Simulation summary

monoclinic NaOH, (010) surface, 6.8 Å thick film
functional: SCAN
calculated lowest direct bandgap: 3.355 eV

InGa$_{2}$AlP$_{4}$ [#8], (010) surface, 4.0 Å thick film
functional: PBE0@PBE
calculated lowest direct bandgap: 3.544 eV

SnTiO4 [I41md]
functional: HSE
calculated lowest direct bandgap: 3.265 eV

GeSb$_{2}$Te$_{4}$ [#160], two-dimensional structure, 1L
functional: r²SCAN+rVV10
calculated lowest direct bandgap: 0.616 eV

rutile GeO$_{2}$, (101) surface, 9.7 Å thick film
functional: HSE06@PBE
calculated lowest direct bandgap: 3.475 eV
lab value: bulk GeO2 (rutile, P42/mnm): band gap = 4.68 eV

GaAlNAs [#156], (11$\bar{2}$0) surface, 9.0 Å thick film
functional: r²SCAN
calculated lowest direct bandgap: 0.360 eV

2H-WSSe, two-dimensional structure, 2 layers thick
functional: DFT-LDA
calculated lowest direct bandgap: 1.237 eV
lab value: WSSe (alloy, P63/mmc): optical gap = 1.77 eV (1 layer, micro-photoluminescence peak)

Ga2Al2P3Cl3, (100) film, about 10 Å thick (on the ordered crystal's own axes), with Sb for the outermost P
functional: HSE06@PBE
calculated lowest direct bandgap: 2.031 eV

Cd$_{2}$Hg$_{3}$ZnTe$_{6}$ [#8], (010) surface, 20.2 Å thick film
functional: WC
calculated lowest direct bandgap: 0.846 eV

BaS, (110) film, about 11 Å thick, with Sr for the outermost Ba
functional: GGA-PBEsol
calculated lowest direct bandgap: 1.614 eV

3R-MoSSe, two-dimensional structure, 1L
functional: HSE06@PBE
calculated lowest direct bandgap: 2.311 eV

CdZn2Se3 [Imm2]
functional: GGA-PBE
calculated lowest direct bandgap: 0.819 eV